Computed values

r²SCAN+rVV10, an upper bound gives Ag2GaS2Cl (space group Cmc21) a ferroelectric switching barrier of 130.8 meV atom⁻¹.
r²SCAN's bands fitted to HSE06's (with spin-orbit coupling) predicts that Mo3Se2S4 (space group C2/c) (temperature: 600, bands: hse06, doping: 21) has a bandgap of the input band structure (HSE06 with spin-orbit coupling, negative if the bands overlap) of 1.57 eV.
r²SCAN+rVV10 gives Rb2S2 (space group Immm) a magnetization M of 0.00 μ_B/atom.
r²SCAN+rVV10 predicts that neodymium tetraboride (space group P4/mbm) (remark: 4f moments left out) has a magnetization M of 0.00 μ_B/atom.
GGA-PBEsol predicts that Cs7AuC58 (space group P2/m) (wavelength: 633, thickness: 10) has a reflectance difference between polarizations at 633 nm of 24 points and a redness minus yellowness (a* − b*) of 19.
r²SCAN+D4 predicts that hafnium trisulfide (space group P21/m) (temperature: 300) has a κ_lat along the highest-conductivity axis (T = 300 K, r2SCAN+rVV10) of 25.1 W/m·K, a 300 K lattice thermal conductivity (LTC) in the lowest-κ direction from r2SCAN Boltzmann transport calculations of 1.32 W/m·K, a Tr(κ_L)/3 of the isotopically pure material at 300 K (BTE, r2SCAN functional) of 12.69 W/m·K, a mean relative phonon linewidth at 300 K (BTE, r2SCAN) of 1.3 % and a phonon mean free path at 50% cumulative lattice thermal conductivity at 300 K (BTE, r2SCAN) of 105.6 nm.
HSE predicts that CsGaSe3 (space group P21/c) has a calculated direct band gap of 2.80 eV. Experiment gives CsGaSe3 (P21/c) an optical gap of 2.17 eV (at an unstated temperature, by diffuse reflectance, on a powder).
r²SCAN predicts that Li2BeH4 (space group Fd-3m) has a formation energy from the elements of -0.28 eV per atom.
r²SCAN predicts that Cs2MgHfO4 (space group I-4) has an average volume per atom of 20.3 Å^3/atom.
r²SCAN gives KTl2Bi (space group Fm-3m) a photon-energy span of the hyperbolic band of 0.00 eV, a chroma C* of 4, a CIE 1976 lightness (L*) of 81, an a* (CIE 1976 L*a*b*) of -3, a yellowness (b*) of -1 and a lowest plasma energy ħω_p over all polarisations of 2.17 eV.
r²SCAN predicts that tausonite (strontium titanate) has an effective hole mass m_h* along the direction of largest mass of 1.84 m0, a splitting between the top two valence bands at the VBM of 0.00 eV, a minimum energy separation to the next conduction band for states near the CBM of 0.00 eV and a minimum splitting between the top two valence bands near the VBM of 0.00 eV.
r²SCAN predicts that SrBe3O4 (space group R3) has a calculated VBM–CBM gap of 4.30 eV.
r²SCAN+rVV10 predicts that LiBaP (space group P63/mmc) has an effective hole mass m_h* along the direction of largest mass of 0.64 m0, a splitting between the top two valence bands at the VBM of 0.02 eV, a minimum energy separation to the next conduction band for states near the CBM of 0.26 eV, a minimum splitting between the top two valence bands near the VBM of 0.00 eV and a complexity factor N_v*K* for holes of 1.6.
HSE predicts that CsRbSn2Br6 (space group Amm2) has a calculated direct band gap of 1.07 eV.
r²SCAN predicts that BaPdGe (space group P213) has an electrical resistivity at 300 K of 47.9 uOhm cm.
phonons alone in r²SCAN, at 300 K predicts that NaMg3In2 (space group P4/mmm) has a r2SCAN electron mean free path at 300 K of 12.1 nm.